| compound | space group | case | method | remark | result | experiment |
|---|---|---|---|---|---|---|
| rhombohedral La2AsTe | R3m | - | DFT-r2SCAN | - | volume 32 Å³/atom | - |
| tetragonal LaSb2O4I | P4/mmm | - | SCAN | - | hole mass (harmonic mean over directions) 0.588 m_e | - |
| tetragonal lithium tetraselenophosphate (Li3PSe4) | I-42m | - | HISS | - | volume 23 Å³/atom | - |
| rhombohedral ordered In0.4Ga0.6As0.8Sb0.2 | R3m | -1% equibiaxial strain in (0001) | DFT-HSE06 | - | volume 26 Å³/atom | - |
| Zr3Te2 | I4/mmm | - | optB88-vdW | doubtful: it includes the strain energy of another functional's geometry | formation energy -0.7 eV/atom | - |
| tetragonal Bi2N | I41/amd | - | DFT-PBEsol | - | density of states within about 0.2 eV of the Fermi level 0.360 states/eV per atom | - |
| RbLiCdO2 | P3m1 | - | MACE-MPA-0 (machine-learned potential) | - | formation energy -1.4 eV/atom | - |
| CaAg2Se2 | I4/mmm | - | DFT-PBEsol | - | volume 21 Å³/atom | - |
| Lu2Pt2Al | Immm | - | DFT-HSE06 | - | formation energy -1.3 eV/atom | - |
| orthorhombic Ca2ThTeS3 | Amm2 | - | HLE17 | doubtful | hole mass (harmonic mean over directions) 1.323 m_e | - |
| hexagonal antiperovskite Ba3NSb | - | - | DFT-HSE06 | - | lattice constant a 7.595 Å; lattice constant c 6.663 Å; density 5.465 g/cm³; mean distance to the nearest neighbour 2.893 Å | a = 7.533, c = 6.644 Å (Guinier powder XRD) |
| tetragonal strontium molybdate | - | - | PET-MAD-S 1.6+D3(BJ) (machine-learned potential) | - | volume 14 Å³/atom | volume = 14.59 Å³/atom (diffraction) |